## NdCu2Ga2 in I4/mmm
DFT (r2SCAN) results
remark: 4f levels left out
computed band gap: 0.00 eV

## ZrAuZn in P6_3/mmc
DFT (r2SCAN) results
formation energy: -0.48 eV/atom

## Li3Sb in Fm-3m
r²SCAN+rVV10 results
density: 3.41 g/cm³
energy above competing phases: -76 meV/atom
cohesive energy: 2.64 eV/atom
measured: density = 3.29 g/cm³ (β)

## Fe3Si in Fm-3m
DFT (r2SCAN) results
magnetic moment: 1.64 μB/atom
measured: saturation moment per atom = 1.27 μB (D0_3, 6.5 K, bulk, prepared at 800 C)

## In5As3Se3 in Cm
DFT (r2SCAN) results
shear modulus: 20 GPa
Young's modulus: 51 GPa

## Pr3ErO6 in Ia-3
DFT (r2SCAN) results
remark: 4f moments left out
magnetic moment: 0.00 μB/atom

## L12 LaSn3 in Pm-3m
r²SCAN+rVV10 results
elongation of the equilibrium shape: 1
flatness of the equilibrium shape: 1
share of the equilibrium shape on its main form of face: 53 %
mean surface energy of the equilibrium shape: 0.751 J/m²
formation energy of a 5 nm particle: -0.450 eV per atom
sphericity of the equilibrium shape: 0.94

## MgHg3Se4 in P-43m
the study of doping limits (r²SCAN+rVV10, against HSE06's band edges) results
n-type doping limit below the conduction-band bottom: -0.57 eV
p-type doping limit above the valence-band top: 0.07 eV
lower doping limit: -0.57 eV

## Ac2BiO2 in I4/mmm
DFT (r2SCAN) results
magnetic moment: 0.00 μB/atom

## CuPt-ordered Ga2AsP
DFT (r2SCAN) results
scattering efficiency of the strongest Raman line above 50 cm⁻¹: 696.4 10⁻⁹ per cm and steradian
scattering efficiency of all the Raman lines above 50 cm⁻¹, longitudinal ones aside: 2014.7 10⁻⁹ per cm and steradian
share of the strongest Raman line in the spectrum's area: 35 %
highest vibration at Γ, without the longitudinal shift: 356 cm⁻¹

## Sr2Sc2O5 in C2/m
G₀W₀@r²SCAN results
computed band gap by G0W0: 5.90 eV

## AlB2-type MgB2 in P6/mmm
RPBE results
remark: −1.16 eV and −0.45 eV on other faces
adsorption energy of H by RPBE: -0.85 eV

## In31HfTe16S32 in P1, (010) surface
r²SCAN+rVV10 results
remark: may be polar
surface energy: 0.54 J/m2

## Th in Fm-3m
r²SCAN, at 300 K with vibrations results
volume at 300 K with vibrations by r2SCAN: 32.36 Å³ per atom
measured: volume = 32.86 Å³/atom (diffraction)

## Pd5Se in C2/m
DFT (r2SCAN) results
shear modulus: 37 GPa
Young's modulus: 102 GPa

## Sc6AsSe5 (131) in C2/m
DFT (PBEsol) results
surface energy: 0.56 J/m2

## ScCuZn (111) in Amm2
DFT (r2SCAN) results
surface energy: 1.61 J/m2

## Cd4ZnSe5 in R3m
r²SCAN+rVV10 results
density: 5.56 g/cm³
energy above competing phases: 18 meV/atom
cohesive energy: 2.78 eV/atom

## Ca7Mo4O19 in C2/m
hybrid DFT (HSE06) results
computed least direct gap: 3.38 eV
computed band gap with spin-orbit coupling: 3.32 eV

## Mg4ZnSe5 in Cmc2_1
r²SCAN+rVV10 results
binding energy of a hydrogen-like donor: 60.2 meV
orbital radius of a hydrogen-like donor: 16.8 Å
static permittivity that screens a point charge: 7.1

## ZrCoP in Pnma, (013) surface, no spin
r²SCAN+rVV10 results
work function: 3.86 eV

## Hg8Cd3RuTe12 (101) in P1
DFT (r2SCAN) results
surface energy: 0.23 J/m2

## Zr18Mo18ON17 in P4mm, no spin
DFT (r2SCAN) results
formation energy: -1.31 eV/atom

## ScSb24As7S48 in Cm
r²SCAN+D4 results
formation energy: -0.32 eV/atom